Simulation summary

ordered Mg2.5Cd0.5Bi2 [R3m] by r2SCAN -> E_f -0.2 eV/atom
YBeSi [I-4m2] by r2SCAN -> shear modulus of elasticity 84 GPa, tensile modulus 196 GPa
TlFe4S4 [I4/mmm] by HSE06 -> calculated band gap 0.0 eV
HfOs2 [P6_3/mmc] by PBE -> volume 17 Å³ per atom
ThTi2N4 [P2_1/m] by r2SCAN -> ρ 6.95 g cm⁻³, formation energy ΔE_cp relative to the most competing phases 40 meV atom⁻¹, cohesive energy 6.64 eV/atom
α-AlF3 [R-3c] by r2SCAN -> E_f -3.9 eV/atom; vs observed: formation enthalpy = -1511.1 kJ/mol (α, 298 K)
PrMg4Pd2Pb [I4/mmm] by r2SCAN -> ρ 6.11 g cm⁻³, total density of states (TDOS) at E_F 0.424 per eV per atom
alpha-PbO by HSE06 -> calculated minimum vertical gap between the valence and conduction bands 3.23 eV; vs observed: smallest direct gap = 2.84 eV (300 K, optical absorption)
LaPdAl [P-62m] by r2SCAN -> volume 22 Å³ per atom
MgBe2F6 [C2] by HSE06 -> E_f -3.5 eV/atom
CsCu2F6 [I41/amd] by r2SCAN -> E_f -2.1 eV/atom
BiMnO3 [R-3] by HSE06 -> maximum on-site magnetic moment 4.19 Bohr magnetons, saturation magnetization 0.75 T, energy of the lowest non-ferromagnetic order relative to the ferromagnetic state 22 meV per magnetic atom; vs observed: BiMnO3 (monoclinic perovskite, C2): ordered moment = 3.2 μB (for Mn, 20 K, neutron powder diffraction); BiMnO3 (perovskite): saturation moment per atom = 0.72 μB
Sc2Pb [Pnma] by r2SCAN -> E_f -0.5 eV/atom
As4O4Cl12 [P-1] by r²SCAN+D4 -> volume 23 Å³ per atom
FeI2 [C2/m] by r²SCAN+U -> net magnetic moment μ 0.0 μB/atom
SrCa2Cl6 [C2/c] by r²SCAN+rVV10 -> net magnetic moment μ 0.0 μB/atom
AgRuF7 [Imma], transition: Néel by PBE+U linear response -> Weiss temperature from linear-response exchange parameters -67 K, width of the magnon spectrum calculated by linear response 158 meV, linear-response magnon speed 10.1 km s⁻¹
BaSrPtH6 [Aea2] by DD-r²SCANH with spin-orbit coupling -> calculated band gap 2.5 eV
TaNi2 [Fddd] by PBE -> volume 13 Å³ per atom; vs observed: TaNi2 (I4/mmm): volume = 13.23 Å³/atom (diffraction)
CuUO4 [P21/c] by r2SCAN -> ρ 7.72 g cm⁻³, formation energy ΔE_cp relative to the most competing phases 6 meV atom⁻¹, cohesive energy 5.86 eV/atom
LiHF2 [P3_221] by HSE06 -> calculated band gap 9.7 eV
RbCaAsO4 [Cmcm] by r2SCAN -> volume 16 Å³ per atom
Ba2MnUO6 [Fm-3m] by r²SCAN+U -> E_f -3.1 eV/atom
SrSi3N4 [P31c] by r2SCAN -> calculated minimum vertical gap between the valence and conduction bands 2.48 eV